PET-OMat-S (machine-learned potential) predicts that the PdCo₂(11-20) surface (P-3m1) (6.6 Å film) has a γ_surf of 1.87 J/m².

GGA-PBEsol predicts that the ordered CdS₀.₅Se₀.₅(11-20) surface (P3m1) (8.4 Å film) has a CBM depth below vacuum of 4.27 eV.

GGA-PBE gives the ordered Ga₀.₅Al₀.₅P(11-20) surface (R3m) (5.8 Å film) an ionization potential of 5.58 eV.

GGA-PBE predicts that a neutral silicon-site vacancy (site 9 of 11) in GeSi₁₁ (Cm) (36-atom cell) (remark: doubtful) has a net spin magnetisation per cell of 0.500 Bohr magnetons and a largest local magnetic moment (spin contribution) of 0.282 Bohr magnetons.

GGA-PBEsol gives the ordered Hf₀.₅Ti₀.₅GeSi(100) surface (C2) (6.5 Å film) a γ_surf of 1.80 J/m².

GGA-PBE gives the (100) surface of TiTaSi2 (Immm) (8.9 Å film) (remark: doubtful) a density of electronic states g(E) within roughly 0.2 eV on either side of the Fermi level of 0.718 states/eV per atom.

HSEsol predicts that the (0001) surface of β-Sn3N4 (P63/m) (6.9 Å film) has a CBM depth below vacuum of 5.02 eV.

GGA-PBE predicts that ordered Sr₃Mg₀.₅Cd₀.₅IrO₆ (R32) (remark: doubtful: it includes the strain energy of another functional's geometry) has a ΔH_f of -2.22 eV atom⁻¹.

DFT-LDA predicts that NaSbO3 (Pm-3m) has an atomic volume of 11.8 Å³/atom. In experiments on NaSbO3 (R-3), the volume is 12.92 Å³/atom (diffraction).

r²SCAN gives a neutral nitrogen-site vacancy (next to 5 Ti and 1 Zr) in Ti₂ZrN₃ (I4/mmm) (30-atom cell) a mean outward displacement of first-shell atoms from the defect site of 0.096 Å and a maximum atomic displacement in the host lattice of 0.114 Å.

r²SCAN gives neutral interstitial hydrogen in AlBAsSb (R3m) (28-atom cell, from the pure elements) (remark: doubtful: it includes the strain energy of another functional's geometry) a defect formation enthalpy ΔH_f of 0.82 eV.

GW (G₀W₀@PBE) predicts that Na3LiCl4 (Pm-3m) has a theoretical energy band gap of 7.93 eV.

GGA-PBE predicts that a neutral selenium-on-sulfur antisite in TaMoS₂Se₂ (P-6m2) (24-atom cell, from the pure elements) (remark: doubtful: it includes the strain energy of another functional's geometry) has a defect formation enthalpy ΔH_f of 0.60 eV.

PBE+D3(BJ) predicts that a neutral sulfur-site vacancy (site 4 of 7) in W₃NbS₇Se (P3m1) (36-atom cell, from the pure elements) has a defect formation enthalpy ΔH_f of 2.91 eV.

GGA-PBEsol predicts that a (0001) film of Sb (about 15 Å thick, with Bi for the outermost Sb) has a WF of 3.71 eV.

SCC-DFTB+LJ (tight binding) predicts that N substituting for C in a sheet of C (1 in 32) has a theoretical electronic gap between occupied and empty levels of 0.000 eV.

GGA-PBEsol predicts that O substituting for N (site 1 of 4) in Ge3Si3N8 (C2) (6.25% O) has a largest local magnetic moment (spin contribution) of 0.319 Bohr magnetons.

WC predicts that B₂NP (P3m1) has a harmonic average of the effective mass of holes over crystal directions of 0.324 m₀.

GGA-PBE predicts that phosphorus incorporated on the silicon sublattice (site 1 of 2) in 4H-SiC (1 in 16) has a cell length a of 3.092 Å, a c lattice constant of 10.09 Å, an average bond length at the dopant site (4 nearest neighbors) of 1.845 Å and a change in cell volume per atom of -0.504 %.

r²SCAN predicts that lanthanum incorporated on the barium sublattice in PtBaSi₃ (I4mm) (1 in 5) has a cell length a of 4.414 Å, a c lattice constant of 9.963 Å, an average bond length at the dopant site (17 nearest neighbors) of 3.333 Å and a change in cell volume per atom of -1.529 %.

DFT-LDA gives a 2D sheet of ordered In₀.₅Ga₀.₅Se (R3m) (1 layer) (remark: doubtful) a CBM depth below vacuum of 4.63 eV.

r²SCAN gives the (010) surface of HfMoO5 (Cm) (7.7 Å film) a CBM depth below vacuum of 4.91 eV.

GGA-PBEsol predicts that ordered Al₀.₇₅In₀.₂₅ (R-3m) (under -1.5% of biaxial strain in the (111) plane) has a density of electronic states g(E) within roughly 0.4 eV on either side of the Fermi level of 0.446 states/eV per atom.

GGA-PBEsol gives the Pb₂W(11-20) surface (P6₂22) (10.2 Å film) a theoretical energy band gap of 0.00 eV.

GGA-PBE gives a (110) film of NaLaO2 (about 8 Å thick, with Sm for the outermost La) a largest local magnetic moment (spin contribution) of 4.889 Bohr magnetons.

GGA-PBEsol predicts that rock-salt ZrC (Fm-3m) has a cell length a of 4.671 Å, a mass per unit volume of 6.728 g cm⁻³, a mean nearest-neighbor separation of 2.336 Å and a mean C–neighbor distance (6 nearest neighbors) of 2.336 Å. Measurements on it find a = 4.7 Å and a density of 6.46 g/cm³ (fcc).

AM05 gives cadmium incorporated on the magnesium sublattice in ordered Mg₂Sn₀.₅Si₀.₅O₄ (F-43m) (1 in 8) (remark: doubtful: it includes the strain energy of another functional's geometry) a substitutional energy of 3.77 eV.

GGA-PBE gives wurtzite GaN (P6₃mc) an atomic volume of 11.8 Å³/atom. Experiment gives it a volume of 11.52 Å³/atom (diffraction).

r²SCAN predicts that InTiZrC (P-6m2) (remark: doubtful: it includes the strain energy of another functional's geometry) has a ΔH_f of -0.81 eV atom⁻¹.

Stillinger-Weber (force field) predicts that Hg₃Cd₃SeS₂Te₃ (Cm) has an atomic volume of 29.7 Å³/atom.

GGA-PBEsol predicts that the RbO₃Cl(11-20) surface (R3m) (9.1 Å film) has a γ_surf of 0.21 J/m².

GGA-PBE predicts that Hf2ZrTi3C2N4 (Amm2) has an atomic volume of 11.1 Å³/atom.